[SCAN+rVV10] FrRbK2OCl2 (I4mm, tetragonal): mean electron mass = 0.41 m_e
[DFT (r2SCAN)] GaAl4P4N (P1, triclinic): mean electronic relative permittivity = 7.700, long-wavelength refractive index (mean over directions) = 2.775
[DFT (PBEsol)] γ''-NbNi3 (I4/mmm, tetragonal): density of states within about 0.4 eV of the Fermi level = 0.522 states/eV per atom
[DFT (PBEsol)] Be3Cd3SeTe5 (P3m1, trigonal): bulk modulus = 48 GPa
[PET-OMat-S (machine-learned potential)] YTi2Mn3 (P4/mmm, tetragonal) (remark: without LO-TO splitting): top optical phonon = 232 cm-1
[PET-OMAD-S (machine-learned potential)] Pb4SnSTe4 (R-3m, rhombohedral) (remark: without LO-TO splitting): top optical phonon = 182 cm-1
[DFT (PBEsol)] In2Ga2N3As (Pmm2, orthorhombic): lowest optical phonon at the zone centre (negative if imaginary) = 57.76 cm⁻¹
[rev-vdW-DF2] Ca2In (I4/mmm, tetragonal): energy of formation = -0.36 eV/atom
[DFT (r2SCAN)] Al8NP7 (P-4m2, tetragonal) (remark: without LO-TO splitting): top optical phonon = 541 cm-1
[DFT-LDA] Ba3CaSe4 (Cmmm, orthorhombic): volume = 31.6 Å³/atom
[DFT (r2SCAN)] SrNiPtZn2 (Cmcm, orthorhombic) (remark: doubtful): density of states within about 0.2 eV of the Fermi level = 0.330 states/eV per atom
[DFT (PBEsol)] K4IClBr2 (I-4): volume = 49.4 Å³/atom
[rVV10] TiFeCoSi (I-4m2, tetragonal): theoretical band gap = 0.00 eV
[DFT-LDA] InGa3Sb4Se4 (Cm, monoclinic): hole mass (harmonic mean over directions) = 0.569 m_e, energy of mixing from InSbSe and GaSbSe in the Pm structure = 6.836 meV/atom
[DFT (PBEsol)] Sc4GaN5 (C2/m): hole mass (harmonic mean over directions) = 0.439 m_e
[DFT (r2SCAN)] wurtzite-derived Mg2PN3, +1% strain along [001], no Poisson relaxation: lowest optical phonon at the zone centre (negative if imaginary) = 237.7 cm⁻¹, mean electronic relative permittivity = 3.979, long-wavelength refractive index (mean over directions) = 1.995
[DFT (r2SCAN)] InGaAlVAs4 (Pm, monoclinic), uniaxial [100] strain of +0.8%: net moment = 0.25 μB/atom
[r²SCAN+SOC] Ta3V2W (Cmmm, orthorhombic): volume = 16.1 Å³/atom
[MACE-MPA-0+D3(BJ) (machine-learned potential)] Al2TeSe (R3m, rhombohedral): volume = 27.2 Å³/atom
[DFT (r2SCAN)] WMo2 (Fd-3m): energy of formation = 0.42 eV/atom
[PET-OMAD-S (machine-learned potential)] Cu3Ge (Pm-3m, cubic) (remark: without LO-TO splitting): top optical phonon = 213 cm-1
[mBJ] Mg2OS (Pmmn, orthorhombic), under 2 GPa pressure: theoretical band gap = 4.77 eV
[M06-SX] GaAl2N3 (P6_3mc, hexagonal), under 12 GPa pressure: theoretical band gap = 5.47 eV; vs expt.: GaAl2N3 (alloy, P63mc): band gap 4.87 eV (film, optical transmittance and reflectance)
[rVV10] HfVS2Te2 (P-3m1, trigonal), keeping the HfSnS2Te2 lattice: net moment = 0.20 μB/atom
[HSE12s] YCo2B2 (Fddd, orthorhombic): theoretical band gap = 0.00 eV
[DFT (r2SCAN)] Ti3Ir2Pt (P4/mmm, tetragonal): lattice constant a = 2.888 Å, lattice constant c = 10.83 Å, density = 13.30 g/cm³, mean distance to the nearest neighbour = 2.708 Å, shortest distance from Pt to its first shell of neighbours = 2.796 Å, longest distance from Pt to its first shell of neighbours = 2.888 Å
[DFT (r2SCAN)] CaScZn4 (Pmmm, orthorhombic), (001) plane strained biaxially by +1%: lowest optical phonon at the zone centre (negative if imaginary) = 89.34 cm⁻¹
[HSE06+BSE] CdLa2SiO6 (R-3), on the lattice of MgLa2SiO6 (remark: doubtful): binding energy of the lowest direct exciton = 0.504 eV, refractive index at 589 nm with excitons = 2.163
[r²SCAN+rVV10] MoZn3 (Pmm2, orthorhombic): volume = 14.3 Å³/atom
[DFT (r2SCAN)] LaLuCo2Si2 (Imma, orthorhombic), uniaxial [100] strain of -1.2% (remark: doubtful: two programs disagree under PBEsol): uniaxial stress, positive in tension = -2.578 GPa
[DFT (r2SCAN)] AuCoPd2As2 (P-4m2, tetragonal): net moment = 0.27 μB/atom
[DFT (r2SCAN)] WRuAg2 (Ama2, orthorhombic): density = 12.78 g/cm³, mean distance to the nearest neighbour = 2.575 Å, lattice constant a = 4.553 Å, lattice constant b = 9.552 Å, lattice constant c = 5.981 Å, mean distance from the Ag site to its 12 nearest neighbours = 2.881 Å